Formula & Symmetry & System & Theory & Remark & Result & experiment \\
\hline
TiHfC$_2$ (110) surface & P4/mmm & 8.9 Å film & PBEsol & - & mean distance to the nearest neighbour 2.175 Å; distance between the film's outermost nuclei 6.828 Å; shortest distance between two atoms 2.073 Å & - \\
SnSTe & F-43m & (001) surface, 16.9 Å film & PET-MAD-S 1.6 (machine-learned potential) & - & surface energy 0.23 J/m² & - \\
BaSe$_2$ & C2/c & - & PBE+D3 & - & formation energy -1.40 eV per atom & - \\
TiZrHfN$_3$ & Imm2 & neutral Ti-on-Hf antisite defect, 30-atom cell, from the pure elements & r2SCAN+SOC & doubtful: it includes the strain energy of another functional's geometry & formation energy 0.03 eV & - \\
TaTiGe$_2$Si$_2$ (100) surface & C2 & 6.4 Å film & PBEsol & - & surface energy 1.96 J/m² & - \\
NbTa$_3$C$_4$ (110) surface & P4/mmm & 9.0 Å film & PBE & - & density of states within about 0.2 eV of the Fermi level 0.364 states/eV per atom & - \\
NbTaScLaO$_8$ & I$\bar{4}$ & - & MACE-MPA-0 (machine-learned potential) & doubtful: the cell and its end members may not have kept one structure & energy of mixing from LaScTa2O8 and LaScNb2O8 in the I-4 structure 0.660 meV/atom & - \\
Al$_2$GaScP$_4$ (110) surface & P4/mmm & 12.9 Å film & WC & - & work function 4.60 eV & - \\
NbTa$_2$N$_3$ & P$\bar{6}$2c & - & WC & - & density of states within about 0.4 eV of the Fermi level 0.114 states/eV per atom & - \\
zinc-blende AlAs & F$\bar{4}$3m & - & PBEsol & - & volume 23.0 Å³ per atom & volume = 22.67 Å³/atom (diffraction) \\
orthorhombic CoMnSi & - & - & LDA & doubtful: it includes the strain energy of another functional's geometry & formation energy -0.45 eV per atom & - \\
La2ScAlO6 & R-3 & (11-20) surface, 5.6 Å film & PBEsol & - & electron affinity 2.06 eV & - \\